Calculated properties

Task: estimate the r2SCAN result for monoclinic WCaO4 (P2/c) (+1.6% (100) biaxial strain).
Answer: longest distance from O to its first shell of neighbours 2.380 Å and strain normal to the (100) plane -1.189 %

Task: estimate the r2SCAN result for hexagonal Ga2PdAgTi2 (P-6m2).
Answer: formation energy -0.41 eV/atom

Q: What does HSE06 give for Sr2TiRuO6 (Fm-3m)?
A: The volume is 11.9 Å³/atom.

Q: What does PBEsol give for tetragonal Al2Rh3Fe (P4/mmm) (+1.5% uniaxial strain parallel to [100])?
A: The lowest optical phonon at the zone centre (negative if imaginary) is 117.1 cm⁻¹.

Q: What does PET-MAD-S 1.6 (machine-learned potential) give for orthorhombic AlAgSSe (I212121)?
A: The formation energy is -0.83 eV/atom.

Measurements on unstrained MnAgO2 (C2/m) find a band gap of 1.43 eV (powder, indirect optical transition).
Task: estimate the r2SCAN result for monoclinic MnAgO2 (C2/m) (-2% (100) biaxial strain) (remark: not the ground state).
Answer: theoretical band gap 0.47 eV

Task: estimate the PBEsol result for rhombohedral ordered Mg0.75Cd0.25Se (R-3m).
Answer: lowest optical phonon at the zone centre (negative if imaginary) 63.25 cm⁻¹, mean electronic relative permittivity 7.677, mean lattice thermal conductivity at 300 K 2.208 W/(m K), lattice thermal conductivity across the c axis at 300 K 2.253 W/(m K), lattice thermal conductivity along the c axis at 300 K 2.118 W/(m K) and mean lattice thermal conductivity at 300 K with a single isotope of each element 2.232 W/(m K)

Task: estimate the AM05 result for antifluorite Rb2Se.
Answer: theoretical smallest direct gap 2.231 eV

Task: estimate the TM result for hexagonal Al2CuRu (P63mc) (remark: doubtful).
Answer: density of states within about 0.2 eV of the Fermi level 0.452 states/eV per atom

Task: estimate the PBEsol result for hexagonal NbZr3Hf2N6 (P-6m2).
Answer: lowest optical phonon at the zone centre (negative if imaginary) 66.70 cm⁻¹, resistivity from phonons at 300 K (in the basal plane) 58.73 μΩ cm, resistivity from phonons at 300 K (along c) 17.06 μΩ cm, electron-phonon coupling constant λ 0.503 and electrons' mean free path at 300 K 5.628 nm

Task: estimate the HSE06 result for tetragonal PbHgCu2S4 (I-42m) (+1% (001) biaxial strain).
Answer: theoretical band gap 0.00 eV

Q: What does r2SCAN give for CoPt5 (P4/mmm)?
A: The formation energy is -0.08 eV/atom.

Task: estimate the SevenNet-l3i5 (machine-learned potential) result for Rb2MgGeO4 (I-4).
Answer: shear modulus (Hill average) 22.91 GPa, Young's modulus (Hill average) 60.24 GPa, elastic constant C11 112.5 GPa, elastic constant C12 24.41 GPa, elastic constant C13 44.13 GPa and elastic constant C33 55.96 GPa

Q: What does LDA give for Ti7NbC4 (R3m)?
A: The theoretical band gap is 0.00 eV.

Task: estimate the LDA result for RbAu3Si (R3m) (+0.5% biaxial strain in the (11-20) plane).
Answer: energy relative to the unstrained cell 0.266 meV/atom and mean in-plane stress, positive in tension 0.453 GPa

Task: estimate the r2SCAN result for orthorhombic Cd2MgS2Se (Imm2) (under 1 GPa pressure).
Answer: theoretical smallest direct gap 1.968 eV

Q: What does DD-r2SCANH give for orthorhombic HgF2 (Pnma) (+3% uniaxial strain parallel to [100])?
A: The theoretical band gap is 3.97 eV.

Measurements on MgO (Fm-3m) find a Poisson's ratio of 0.18 (298 K).
Q: What does PBEsol give for tetragonal MgO (P42/mnm)?
A: The elastic constant C33 is 208.2 GPa, the elastic constant C44 is 44.57 GPa and the Poisson's ratio (Hill average) is 0.353.

Q: What does r2SCAN give for tetragonal Ga2La3 (I4/mmm) (-1.5% (001) biaxial strain)?
A: The density of states within about 0.2 eV of the Fermi level is 1.055 states/eV per atom, the energy relative to the unstrained cell is 1.786 meV/atom and the mean in-plane stress, positive in tension is -0.685 GPa.

Task: estimate the r2SCAN+SOC result for tetragonal Ir3Si2Al (P4/mmm).
Answer: formation energy -0.55 eV/atom

Task: estimate the HSEsol result for monoclinic AlCdSiN3 (P21) (-3% (100) biaxial strain).
Answer: volume 10.7 Å³/atom

Task: estimate the r2SCAN result for orthorhombic PbSnTi6 (Amm2).
Answer: volume 18.1 Å³/atom

Q: What does PBEsol give for orthorhombic ordered Sr0.5Ca0.5HfO3 (Imm2)?
A: The mean electron effective mass is 0.65 m_e.

Task: estimate the HSE06 result for ScGa2Al3 (P-4m2).
Answer: formation energy -0.25 eV/atom